crystal; space group; case; method; remark; result; lab value
VIr3; Pm-3m; Pt_Ir, substituted fraction x = 1/24; PBEsol; -; substitution energy 0.09 eV; -
MgZr2In; P4/mmm; -; HSE06; -; volume 21.8 Å³ per atom; -
Nb4CoAs; P4/mcc; -; SevenNet-l3i5 (machine-learned potential); without LO-TO splitting; highest zone-center phonon 325 cm⁻¹; -
Cu2ZrTe3; C2/m; -; r²SCAN; -; "lattice constant a 20.55 Å; lattice constant b 4.092 Å; lattice constant c 7.359 Å; density 6.535 g/cm³; mean distance to the nearest neighbour 2.619 Å; β of the conventional cell 99.18 °"; -
La3B2N4; -; thin (100)-oriented layer, roughly 7 Å in thickness, outermost La sites occupied by Ce; PBEsol; -; "mean distance to the nearest neighbour 1.779 Å; height between the outermost atoms 5.329 Å; distance from a replaced site to the nearest atom of the rest of the film 2.228 Å"; -
NbW3; Fm-3m; (110) surface, 9.0 Å film; HSE12s+SOC; -; computed band gap 0.00 eV; -
In5NP3As; R3m; (11-20) facet, 4.1 Å slab; TM; -; electron affinity 3.69 eV; -
ScFe4Si2; P42/mnm; (001) facet, 9.3 Å slab; PBEsol; -; magnetic moment 0.80 μB per atom; -
Ti2InN MAX phase; -; -; optPBE-vdW; -; density of states within about 0.4 eV of the Fermi level 0.543 states/eV per atom; -
orthorhombic SiSe2; -; Cd_Si, substituted fraction x = 1/12; rVV10; -; substitution energy 1.87 eV; -
KZnP; P63/mmc; -; LDA; -; volume 22.7 Å³ per atom; volume 24.48 Å³/atom (diffraction)
HfSiC2; P3m1; Si_Hf× (site 3 of 4), supercell of 48 atoms; HSE06; -; "computed widest gap near the Fermi level 1.520 eV; computed gap between filled and empty levels 1.520 eV"; -
Ga3AlP4; I-42m; -; HSE06; -; "computed widest gap near the Fermi level 2.296 eV; computed gap between filled and empty levels 2.296 eV"; -
CuAlBr4; P-42c; Zn substituting for Al, 1 in 4; r²SCAN; -; largest spin moment on one atom 0.182 μB; -
PrNiGe2; Cmcm; (001) facet, 4.2 Å slab; PET-OMat-S (machine-learned potential); -; surface energy 1.06 J/m²; -
B2 TiRu; Pm-3m; Rh substituting for Ti, 1 in 16; HSE06; -; density of states within about 0.4 eV of the Fermi level 0.330 states/eV per atom; -
CrGaSe3; P21/m; 2D sheet, 1L; r²SCAN; -; magnetic moment 0.60 μB per atom; -
TiS2; I41/amd; Ga_Ti, substituted fraction x = 1/8; LDA; -; substitution energy 3.71 eV; -
Zr3Pt3ZnAl2; Amm2; (010) surface, 6.1 Å film; HSE06; doubtful; density of states within about 0.2 eV of the Fermi level 0.704 states/eV per atom; -
W2MoCrN4; P-6m2; -; PBEsol+DMFT; -; computed band gap 0.00 eV; -
In3GaPSb3; P1; Sn_P, substituted fraction x = 1/4; SG4; -; substitution energy 0.86 eV; -
Hf2CuAs4; P-4m2; Zn_Cu, substituted fraction x = 1/4; PBEsol; -; density of states within about 0.4 eV of the Fermi level 0.239 states/eV per atom; -
BaPt2AsSb; P21/m; (010) facet, 9.3 Å slab; WC; -; density of states within about 0.2 eV of the Fermi level 0.474 states/eV per atom; -
Na2SnI4; Cmmm; -; PBEsol; -; bulk modulus 11 GPa; -
V5S8; C2/m; Zr_V (site 1 of 3), substituted fraction x = 1/10; MACE-MPA-0 (machine-learned potential); -; substitution energy -1.32 eV; -
Ba3SrCa2; P4/mmm; (110) facet, 9.9 Å slab; PBEsol; doubtful: the cells may differ in a second way, such as a distortion that only some of them made, so their differences needn't come from the stated change; work function 2.55 eV; -
MnAuZn2; I-4m2; -; PBEsol; -; lowest optical phonon at the zone centre (negative if imaginary) 121.3 cm⁻¹; -
W2IrCo; P4/mmm; -; HSE06; -; density of states within about 0.4 eV of the Fermi level 0.368 states/eV per atom; -
SnSi9; Cm; Al_Si (site 4 of 5), substituted fraction x = 1/45; r²SCAN; -; "computed widest gap near the Fermi level 0.320 eV; computed gap between filled and empty levels 0.000 eV"; -
TaW3Se6Te2; P-6m2; Nb substituting for W (next to 3 Se and 3 Te), 1 in 9; r2SCAN-L; -; density of states within about 0.4 eV of the Fermi level 0.353 states/eV per atom; -
MgGa6Al; P4/mmm; -; r²SCAN; -; formation energy 0.05 eV per atom; -
Ba2RhAuN; P4/mmm; -; PBEsol; -; "density of states within about 0.4 eV of the Fermi level 0.391 states/eV per atom; shear modulus (Hill average) 30.55 GPa; Young's modulus (Hill average) 79.80 GPa; elastic constant C11 106.4 GPa; elastic constant C12 28.75 GPa; elastic constant C13 31.76 GPa"; -